Simulation summary

At the MACE-MPA-0 (machine-learned potential) level, AlBPSb (space group Pm) shows a bulk modulus B_0 of 79 GPa.

At the DFT (r2SCAN) level, rhombohedral InYS2 (space group R-3m) shows a volume of 26 Å³ per atom.

At the PET-OMAD-S (machine-learned potential) level, tetragonal Bi2Sc2TeSe (space group P4mm) shows a wavenumber of the lowest-lying optical phonon at the Brillouin zone centre (negative if imaginary) of 21.56 cm^-1.

At the r²SCAN+D4 level, monoclinic C3H5N5 (space group P21/c) (under 2 GPa pressure) shows a calculated energy band gap of 3.6 eV.

According to DFT (r2SCAN), γ-TiAl (space group P4/mmm) (-1% uniaxial strain along [001]) has an average strain perpendicular to the loading direction of 0.294 %.

According to r²SCAN+SOC, orthorhombic AuPtCa2 (space group Amm2) (ε_[100] = +1.2%, uniaxial) has a DOS within ~0.2 eV of E_F of 0.350 states/eV per atom, a mean Fermi velocity ⟨v_F⟩ of 6.656 10⁵ m/s, an E_strain of 0.447 meV/atom and a uniaxial stress (tension positive) of 0.616 GPa.

According to DFT (r2SCAN), cubic In2Au (space group Fm-3m) (under +3.6% shear between [001] and [110]) has an average nearest-neighbor distance ⟨d_NN⟩ of 2.825 Å, a shortest In–neighbor distance in the first coordination shell of 2.825 Å and a maximum first-shell bond length around indium of 2.868 Å.

According to DFT-PBEsol, orthorhombic Ca4Cs4AsPSb2 (space group Ama2) has a relative energy vs. I4mm ordering of -3.076 meV/atom.

According to PET-OMat-S (machine-learned potential), tetragonal Al5RhNi4 (space group P4/mmm) has a volume of 12 Å³ per atom.

According to DFT-PBEsol, cubic NiV3 (space group Pm-3n) (same cell size and shape as V3Ir) (remark: doubtful) has a largest atomic spin magnetic moment of 0.000 μB.

At the DFT (r2SCAN) level, tetragonal CoRhSr2Si2 (space group P-4m2) ((001) biaxial strain, ε = +2.4%) shows a volume of 24 Å³ per atom.

According to SevenNet-l3i5 (machine-learned potential), Cr2AsTe6 (space group P-31m) (remark: doubtful: it relaxed to a cell whose proportions differ from the given one's by over 8%) has a volume of 28 Å³ per atom.

According to DFT (LDA), orthorhombic Al6NiPtTi4 (space group Imm2) (remark: doubtful: it includes the strain energy of another functional's geometry) has a ΔE_f of -0.6 eV atom⁻¹.

According to DFT-PBEsol, Sc6CuTeSe (space group P-62c) has a ΔE_f of -0.7 eV atom⁻¹.

According to HSE06+D3(BJ), triclinic C2H6N10S2 (space group P-1) (under 1.5 GPa pressure) has a wavenumber of the lowest-lying optical phonon at the Brillouin zone centre (negative if imaginary) of 99.78 cm^-1.

At the DFT (LDA) level, CaCdTi4O8 (space group Amm2) shows a DOS within ~0.4 eV of E_F of 0.448 states/eV per atom.

At the DFT (r2SCAN) level, orthorhombic NiCo3Zr2Si4 (space group C222) shows a polycrystalline P-wave velocity of 7.183 km s⁻¹, a transverse elastic wave velocity in the polycrystal of 4.161 km s⁻¹ and a Debye temperature derived from elastic moduli of 579.1 K.

At the rev-vdW-DF2 level, monoclinic As2SeSBr2 (space group Pm) shows an electron effective mass of 0.26 m_e.

At the PBE0 level, triclinic CsSe3 (space group P-1) (ε_[001] = +2.4%, uniaxial) shows a calculated minimum direct energy gap of 2.527 eV.

At the DFT (r2SCAN) level, CdZn3O4 (space group P-4m2) (-2.25% biaxial strain in the (001) plane) shows an optical reflectivity at a wavelength of 589 nm of 13.19 %, a real part of the complex refractive index at 589 nm of 2.003, an extinction coefficient κ (λ = 589 nm) of 0.460, a real part of the complex refractive index at 193 nm of 1.909 and an extinction coefficient κ (λ = 193 nm) of 0.498.

At the HISS level, FePd4Au (space group Pmmm) (spins parallel) shows a largest atomic spin magnetic moment of 3.603 μB.

According to DFT (LDA), MnGa4 (space group Im-3m) (-1% biaxial strain in the (110) plane) (remark: not the ground state) has a DOS within ~0.2 eV of E_F of 0.615 states/eV per atom, a spin polarisation in the vicinity of the Fermi level of 12.00 %, a largest atomic spin magnetic moment of 0.174 μB, an E_strain of 2.656 meV/atom and a mean in-plane stress σ_∥ (positive = tensile) of -2.602 GPa. In the lab, unstrained MnGa4 (cubic PtHg4 type, Im-3m) shows an ordered moment of 0.8 μB (for Mn, 1.5 K, neutron powder diffraction).

At the r²SCAN+D3(BJ)-ATM level, ScIn3AlN5 (space group R3m) (remark: without LO-TO splitting) shows a highest-frequency Γ mode without LO–TO splitting of 752 cm^-1.

According to HSEsol, orthorhombic GaAlNAs (space group Pmm2) (ordered, space group Pmm2, 22% unlike pairs) has a calculated energy band gap of 0.0 eV.

At the DD-r²SCANH level, monoclinic SnCa4GeTe6 (space group C2/m) shows a calculated minimum direct energy gap of 1.677 eV.

At the DFT (r2SCAN) level, U2Pt2Sn (space group P4/mbm) shows a magnetization M of 1.0 μB/atom.

At the DFT-PBEsol level, CoPS (space group P21/c) shows a median of the optical transition energies of 2.996 eV and an E − E(Pca21) of 11.11 meV/atom.

At the HSE06+D3(BJ) level, monoclinic Sn2NbZrSe8 (space group Pm) shows a calculated energy band gap of 0.0 eV.

At the hybrid DFT (HSE06) level, cubic cesium hexafluorosilicate (space group Fm-3m) (same cell size and shape as Cs2RuF6) shows a calculated minimum direct energy gap of 9.136 eV.

At the DFT-PBEsol level, orthorhombic NiIrMnCr (space group Pmmm) (remark: not the ground state; doubtful) shows a transverse elastic wave velocity in the polycrystal of 3.679 km s⁻¹ and a Debye temperature derived from elastic moduli of 539.6 K.

At the SevenNet-l3i5 (machine-learned potential) level, IrIn2BiO8 (space group Cmmm) (-1.6% biaxial strain in the (001) plane) shows a volume of 13 Å³ per atom.

According to PET-MAD-S 1.6 (machine-learned potential), Li4RhAg3 (space group R-3m) has a bulk modulus B_0 of 56 GPa.